Simulation summary

Within GGA-PBEsol, NbVW<sub>2</sub> [C2/m, monoclinic] is found to have a mean atomic volume of 15.5 Å^3/atom.

NbCrSi [P-62m, hexagonal] (+1.6% uniaxial strain parallel to [11-20]) was studied in PET-OMat-S (machine-learned potential), where its mean atomic volume equals 14.3 Å^3/atom.

TiGeO4 [P-421m] was studied in SevenNet-l3i5 (machine-learned potential), where its mean atomic volume equals 10.2 Å^3/atom.

Within GGA-PBEsol, BaSbBr [Fdd2, orthorhombic] is found to have a mean atomic volume of 37.7 Å^3/atom.

Within GGA-PBE, ordered Sr<sub>0.5</sub>Ca<sub>0.5</sub>TiO<sub>3</sub> [Imm2, orthorhombic] is found to have a mean atomic volume of 11.9 Å^3/atom.

wurtzite CdS [P63mc] (-0.8% biaxial strain in the (0001) plane) was studied in GGA-PBE, where its mean atomic volume equals 25.9 Å^3/atom. Measurements on unstrained CdS (P63mc) find a volume of 25.12 Å³/atom (diffraction).

Within GGA-PBEsol, Y3BiO4Se2 [Amm2] (-0.5% biaxial strain in the (010) plane) is found to have a mean atomic volume of 17.2 Å^3/atom.

Within r2SCAN meta-GGA, ordered Ba<sub>0.5</sub>Sr<sub>0.5</sub>TiO<sub>3</sub> [Fm-3m, cubic] (+1% uniaxial strain parallel to [110]) is found to have a mean atomic volume of 12.5 Å^3/atom.

Li<sub>2</sub>CdSnS<sub>4</sub> [I-42m, tetragonal] was studied in GGA-PBEsol, where its mean atomic volume equals 22.2 Å^3/atom. Experimentally, Li2CdSnS4 (Pmn21) has a volume of 22.48 Å³/atom (296 K, diffraction).

Ba2TiSnO6 [P4/mmm] (+1.6% biaxial strain in the (001) plane) was studied in r2SCAN meta-GGA, where its mean atomic volume equals 13.7 Å^3/atom.

Within PBEsol+D3(BJ), orthorhombic silicon(IV) selenide (remark: doubtful: it relaxed to a cell whose proportions differ from the given one's by over 8%) is found to have a mean atomic volume of 24.6 Å^3/atom. Measurements on it find a volume of 28.25 Å³/atom (diffraction).

Within PET-OMat-S (machine-learned potential), Mg<sub>5</sub>Al [P2/m, monoclinic] is found to have a mean atomic volume of 21.5 Å^3/atom.

Bi<sub>2</sub>RuFeO<sub>6</sub> [C2/m, monoclinic] (pressure: 1.5 GPa) was studied in AM05, where its mean atomic volume equals 12.0 Å^3/atom.

Within GGA-PBEsol, MnPtO3 [R3c] is found to have a mean atomic volume of 10.9 Å^3/atom.

hexagonal Gd2O3 [P-3m1] was studied in GGA-PBE, where its mean atomic volume equals 14.5 Å^3/atom. In the lab, Gd2O3 (Ia-3) shows a volume of 15.70 Å³/atom (diffraction).

ordered CdSe<sub>0.5</sub>Te<sub>0.5</sub> [P3m1, trigonal] was studied in r2SCAN meta-GGA, where its mean atomic volume equals 32.0 Å^3/atom.